Computed values

formula & space group & system & theory & volume [Å³ per atom] & measured \\
\hline
Mg$_2$LaSmCu$_4$ & P-6m2 & +0.5% uniaxial strain along [0001] & DFT-PBEsol & 20 & - \\
ordered Sn$_{0.25}$Ge$_{0.75}$S & Pmmm & at 0.5 GPa & DFT-PBEsol & 20 & - \\
ScAuSe2 & R-3m & - & DFT-r2SCAN & 22 & - \\
orthorhombic Np & - & - & CHGNet 0.3.0 (machine-learned potential) & 18 & volume 19.22 Å³/atom (diffraction) \\